Calculated properties

| crystal | symmetry | case | theory | result | measured |
|---|---|---|---|---|---|
| HfTi<sub>2</sub>NiSi<sub>4</sub> | Pm, #6 | [001] axis strained uniaxially by -1% | PBEsol | lattice constant a 4.967 Å; lattice constant b 3.842 Å; lattice constant c 6.156 Å; density 6.425 g/cm³; mean distance to the nearest neighbour 2.455 Å; shortest distance from Si to its first shell of neighbours 2.276 Å | - |
| wurtzite cadmium sulphide | - | - | PBE+D3(BJ) | volume 25 Å³/atom | volume 25.12 Å³/atom (diffraction) |
| BiSbTe<sub>4</sub> | C2/m, #12 | - | vdW-DF-C09 | formation energy -0.1 eV/atom | - |
| Li<sub>2</sub>Ga | Cmcm, #63 | - | r²SCAN | calculated band gap 0.0 eV | - |
| TmLi<sub>2</sub>In | Fm-3m, #225 | using the TmAu<sub>2</sub>In cell parameters | PBEsol | bulk modulus 34 GPa | - |
| Sr2HfSnO6 | I4/m | -1.5% biaxial strain in the (001) plane | PET-OMat-S (machine-learned potential) | volume 14 Å³/atom | - |
| ScBiAl<sub>2</sub>O<sub>6</sub> | R3, #146 | [0001] axis strained uniaxially by -1.6% | mBJ | hole mass (harmonic mean over directions) 1.691 m_e | - |
| Ca<sub>4</sub>PdO<sub>6</sub> | R-3c, #167 | (0001)-plane biaxial strain: -3.6% | PBE | calculated smallest direct gap 1.746 eV | - |